First-principles data

Compound; Symmetry; Case; Theory; Result; measured
TiSn3SSe7; Pm; -2.4% (001) biaxial strain; r²SCAN+D3(BJ); "mean density of states in a window of roughly ±0.4 eV centred on E_F 0.236 states/eV per atom; total energy per atom referenced to zero strain 11.74 meV atom⁻¹; average in-plane normal stress (+ tensile, − compressive) -3.285 GPa"; -
Y6AgIn5; Cmmm; -; r2SCAN; mean density of states in a window of roughly ±0.4 eV centred on E_F 0.570 states/eV per atom; -
InSb; Pmna; +1.5% axial strain in the [001] direction; HSE06; calculated electronic band gap 0.00 eV; unstrained InSb (F-43m): band gap = 0.16 eV
LaCmBr3Cl3; P-6; +1.5% axial strain in the [11-20] direction; r2SCAN; magnetic moment per atom 0.88 μ_B/atom; -